According to MACE-MPA-0 (machine-learned potential), NiRhAl2 in I-4m2 has a volume of 13.1 Å³ per atom.
According to PBEsol, NbTaV in Imma (+3% shear strain between [100] and [001]) has a density of states within about 0.2 eV of the Fermi level of 1.259 states/eV per atom, an energy relative to the unstrained cell of 2.464 meV/atom and a shear stress of 1.541 GPa.
According to SevenNet-l3i5 (machine-learned potential), HgCd4SeTe4 in R3m (+0.75% biaxial strain in the (0001) plane) has an energy relative to the unstrained cell of 0.797 meV/atom and a mean in-plane stress, positive in tension of 0.479 GPa.
At the EAM (force field) level, Fe2CoPd in C2/m shows a volume of 12.5 Å³ per atom.
According to r2SCAN, PdCu2Sn4 in R-3m has a volume of 20.4 Å³ per atom.
At the r2SCAN+rVV10 level, NbCo2B4 in Immm shows a density of states within about 0.2 eV of the Fermi level of 0.249 states/eV per atom.
According to PET-OMat-S (machine-learned potential), Lu2Sc2InN5 in R3m has a shear modulus (Hill average) of 115.2 GPa, a Young's modulus (Hill average) of 285.8 GPa, an elastic constant C11 of 357.0 GPa, an elastic constant C12 of 107.1 GPa, an elastic constant C13 of 91.20 GPa and an elastic constant C33 of 355.7 GPa.
According to r2SCAN+rVV10, Pb5SnS4Se2 in P-3m1 has a volume of 26.8 Å³ per atom.
According to HSE06, CaZn2 in Fd-3m has a volume of 20.7 Å³ per atom.
According to rVV10, Ti2Ru3Ga in P4/mmm has a formation energy of -0.63 eV per atom.
At the HSE06 level, Cd3Zn2Se4Te in Cm (at 4 GPa) shows a lattice constant a of 21.64 Å, a lattice constant b of 4.177 Å, a lattice constant c of 5.951 Å, a density of 5.849 g/cm³, a mean distance to the nearest neighbour of 2.497 Å and a shortest distance from Se to its first shell of neighbours of 2.423 Å.
At the PBEsol level, TiIr7 in Fm-3m (+2% biaxial strain in the (001) plane, other dimensions held) (remark: without LO-TO splitting) shows a highest zone-center phonon of 195 cm⁻¹.
According to PBEsol, LiLuNiSn in F-43m (remark: without LO-TO splitting) has a highest zone-center phonon of 392 cm⁻¹.
At the SevenNet-l3i5 (machine-learned potential) level, BaCaAu2Ag2 in P-3m1 (at 2 GPa) shows a volume of 25.6 Å³ per atom.
At the r2SCAN+rVV10 level, InPO4 in I41/amd shows a volume of 10.9 Å³ per atom. When InPO4 (Cmcm) is measured, the volume is 11.75 Å³/atom (diffraction).
At the HSE06 level, Nb2PdC in R-3m shows a bulk modulus of 213 GPa.
At the LDA level, B2 ScRu in Pm-3m shows a volume of 15.4 Å³ per atom. When it is measured, the volume is 16.43 Å³/atom (diffraction).
According to PBEsol, CuAg2Sn in I4/mmm (remark: doubtful) has a mean Fermi velocity of 10.07 10⁵ m/s.
At the HSE06 level, Pd2Al3Sn in Pn-3m shows a formation energy of -0.64 eV per atom.
According to PBEsol, NbPt2 in Immm (+3% uniaxial strain along [010]) has a volume of 15.7 Å³ per atom. When unstrained NbPt2 (Immm) is measured, the volume is 15.60 Å³/atom (diffraction).
According to optB88-vdW, ZrTiCo6Al4 in I4/mmm has a density of states within about 0.4 eV of the Fermi level of 0.692 states/eV per atom, a spin polarisation near the Fermi level of 16.84 % and a largest spin moment on one atom of 0.418 μB.
According to vdW-DF-C09, BaHfP2 in R-3m has a volume of 23.8 Å³ per atom.
According to r2SCAN, Ca2AuCu in Amm2 has a density of states within about 0.2 eV of the Fermi level of 0.526 states/eV per atom, a mean Fermi velocity of 5.324 10⁵ m/s, a Drude plasma energy (mean over directions) of 4.744 eV and a resistivity times mean free path, ρλ (mean over directions) of 14.56 10⁻¹⁶ Ω m².
According to r2SCAN, Ni4Se3O in I-42m has a density of 6.432 g/cm³, a mean distance to the nearest neighbour of 2.100 Å, a lattice constant a of 4.608 Å, a lattice constant c of 11.86 Å, a mean distance from O to its 4 nearest neighbours of 1.991 Å and a mean distance from Se to its 4 nearest neighbours of 2.285 Å.
At the r2SCAN+rVV10 level, ZnO in F-43m (-2.4% uniaxial strain along [110]) shows an energy relative to the unstrained cell of 2.331 meV/atom and a uniaxial stress, positive in tension of -2.633 GPa.
At the vdW-DF-C09 level, CaScNi2As2 in P-3m1 shows a density of states within about 0.2 eV of the Fermi level of 0.680 states/eV per atom.
At the HISS+SOC level, Ga5Al3TeSe7 in P3m1 (-2.25% biaxial strain in the (0001) plane) shows a calculated band gap of 0.58 eV.
At the LDA level, LiZnP in P4/nmm shows a hole mass (harmonic mean over directions) of 0.318 m_e.
At the r2SCAN level, ZnCN2 in R-3m (-0.8% biaxial strain in the (11-20) plane) shows an energy relative to the unstrained cell of 1.240 meV/atom and a mean in-plane stress, positive in tension of -2.423 GPa.
According to r2SCAN, CsNaHgS2 in I-4m2 has a lattice constant a of 4.430 Å, a lattice constant c of 14.31 Å, a density of 4.973 g/cm³ and a mean distance to the nearest neighbour of 2.889 Å.
According to HISS, A15 V3Pt in Pm-3n has a lowest optical phonon at the zone centre (negative if imaginary) of 47.86 cm⁻¹.
At the r2SCAN level, CaZn2Ga4 in I4/mmm shows a volume of 18.4 Å³ per atom.